First-principles data

With r²SCAN+D3(BJ), we obtain for cubic AlP (-4.5% uniaxial strain along [110]) an E(ε) − E(0) of 18.92 meV per atom and a tension-positive uniaxial stress of -6.736 GPa.

With PBE+U, we obtain for Mn2CuAs2O8 (space group P21/c) a magnetic moment of 0.69 Bohr magnetons per atom.

With DFT-PBE, we obtain for monoclinic Pb₃Ti₂SnO₉ (space group Pm) (+1.6% uniaxial strain along [010]) (remark: doubtful) an electron effective mass m* of 1.44 m_e.

Calculations on trigonal MgGeN₂ (space group P3m1) (+1% biaxial strain in the (0001) plane) with GLLB-SC yield a calculated minimum vertical band gap of 1.153 eV. Measurements on MgGeN2 (Pna21) find a band gap of 4.28 eV (film, optical transmittance).

Calculations on orthorhombic AgCo₂Ni (space group Pmm2) with DFT-PBE yield an average volume per atom of 12.7 Å³/atom.

With r²SCAN+D3(BJ)-ATM, we obtain for monoclinic ordered In₀.₇₅Ga₀.₂₅Se (space group Cm) an electron effective mass m* of 0.13 m_e.

Calculations on Zn5Se4Te (space group I-4m2) (+4.5% shear strain between [110] and [001]) with DFT-r2SCAN yield a calculated energy gap of 1.49 eV.

With PET-OMat-S (machine-learned potential), we obtain for AgS (space group F-43m) a ΔEf of 0.14 eV/atom.

Calculations on a nanosheet of Ga₂Te₂ClI (+1.5% biaxial strain in its plane) with rSCAN (remark: doubtful) yield an electron affinity (EA) of 4.46 eV.

With HSE06@PBE, we obtain for CuAu-ordered Al₀.₅Ga₀.₅N a calculated minimum vertical band gap of 4.413 eV.

Calculations on tetragonal CdGeP₂ (space group P4̄m2) (at 2 GPa) with DFT (LDA) (remark: doubtful) yield an average DOS within approximately ±0.2 eV of the Fermi level of 0.087 states/eV per atom.

Calculations on rock-salt LaP (space group Fm-3m) (-1.5% biaxial strain in the (001) plane) with PBE+D3(BJ) yield an average volume per atom of 26.3 Å³/atom. Experimentally, unstrained LaP (Fm-3m) has a volume of 27.34 Å³/atom (diffraction).

With MACE-MPA-0 (machine-learned potential), we obtain for NbZrO4 (space group P-4m2) a lowest q = 0 optical phonon frequency ν_opt (minus sign if imaginary) of 39.63 1/cm.

Calculations on Zr7NbC4 (space group R3m) (on the lattice of Ti7NbC4) with DFT-PBE yield a mean distance to the closest neighbouring atom of 2.145 Å and a ⟨dNN⟩ (Zr site, 3-fold coordination) of 2.184 Å.

With DFT (LDA), we obtain for tetragonal AuSbS₂ (space group P4mm) (-1.2% uniaxial strain along [110]) an average DOS within approximately ±0.2 eV of the Fermi level of 0.231 states/eV per atom and an average Fermi velocity of 10.45 10⁵ m/s.

With DFT-PBEsol, we obtain for orthorhombic La₂Ti₂O₇ (space group Cmc2₁) (-0.5% biaxial strain in the (010) plane) a lowest q = 0 optical phonon frequency ν_opt (minus sign if imaginary) of 47.01 1/cm.

With PET-OMat-S (machine-learned potential), we obtain for TaNbTiN3 (space group P-62c) a ΔEf of -1.29 eV/atom.

With DFT-PBEsol, we obtain for layered perovskite KLaTiO₄ (+1% biaxial strain in the (001) plane) a cell length a of 3.857 Å, a c-axis length of 13.27 Å, a crystallographic density Dx of 4.878 g/cm³, a mean distance to the closest neighbouring atom of 2.113 Å, a minimum first-shell distance around K of 2.738 Å and a maximum distance from K to its first-shell neighbors of 2.748 Å. In experiments on unstrained KLaTiO4 (P4/nmm), a = 3.842, c = 13.47 Å (298 K, X-ray powder diffraction).

Calculations on tetragonal Hf₂ZrTiO₈ (space group P4̄2m) (-1.5% biaxial strain in the (001) plane) with DFT-PBE yield an electron effective mass m* of 2.16 m_e.

Calculations on orthorhombic NbTaV₂Si₄ (space group Pmm2) with DFT-PBEsol yield an average DOS within approximately ±0.2 eV of the Fermi level of 0.417 states/eV per atom.

Calculations on fluorite-type CoSi₂ (space group Fm3̄m) (at 4.5 GPa) with DFT-r2SCAN yield a cell length a of 5.275 Å, a crystallographic density Dx of 5.207 g/cm³, a mean distance to the closest neighbouring atom of 2.284 Å, a minimum first-shell distance around Co of 2.284 Å, a maximum distance from Co to its first-shell neighbors of 2.284 Å and a relative volume variation of -2.131 %. In experiments on CoSi2 (CaF2 structure, Fm-3m) at ambient pressure, a = 5.356 Å (298 K). In experiments on CoSi2 (Fm-3m) at ambient pressure, the density is 4.9 g/cm³ (300 K).

Calculations on tetragonal PbGeTi₂O₆ (space group P4/mmm) with DFT-PBEsol yield an average volume per atom of 11.7 Å³/atom.

Calculations on monoclinic BiSbO₄ (space group P2₁/c) (-1.5% biaxial strain in the (001) plane) with GLLB-SC yield a calculated energy gap of 2.85 eV.

Calculations on AsNiO3 (space group R-3c) with revPBE (remark: not the ground state) yield an average volume per atom of 11.5 Å³/atom.

Calculations on zinc-blende SiGe (space group F-43m) (+1.5% biaxial strain in the (001) plane) with PET-MAD-S 1.6 (machine-learned potential) yield a lowest q = 0 optical phonon frequency ν_opt (minus sign if imaginary) of 403.5 1/cm.

Calculations on Mg2CdZnO4 (space group Pm) (-1.6% biaxial strain in the (001) plane) with HSE06@PBE yield a calculated energy gap of 2.69 eV.

With GW (G0W0 from PBE), we obtain for InAlN2 (space group P-4m2) a calculated minimum vertical band gap of 2.024 eV. Measurements on Al0.5In0.5N (alloy, wurtzite, P63mc) find an optical gap of 2.56 eV (film, sputtered on sapphire, degenerate n-type 10^20-10^21 cm-3, Burstein-Moss shifted).

With rev-vdW-DF2, we obtain for Ge4OS3 (space group Pm) (-2.4% uniaxial strain along [010], other dimensions held) an E(ε) − E(0) of 3.924 meV per atom and a tension-positive uniaxial stress of -2.582 GPa.

With vdW-DF-cx, we obtain for PbO (space group P63mc) (remark: doubtful: it relaxed to a cell whose proportions differ from the given one's by over 8%) an energy relative to the Cmce phase of 148.0 meV per atom.

With PW91, we obtain for W6AlSiC4 (space group P-6m2) (on the lattice of Ti6AlSiC4) an average DOS within approximately ±0.4 eV of the Fermi level of 0.618 states/eV per atom.

With DFT-PBE, we obtain for orthorhombic HfZrAl (space group Ima2) (remark: doubtful: it includes the strain energy of another functional's geometry) a ΔEf of -0.26 eV/atom.

Calculations on tetragonal Mg₆N₂PSb (space group P4/mmm) (-2.4% uniaxial strain along [110]) with DFT-PBEsol yield an E(ε) − E(0) of 5.152 meV per atom and a tension-positive uniaxial stress of -4.523 GPa.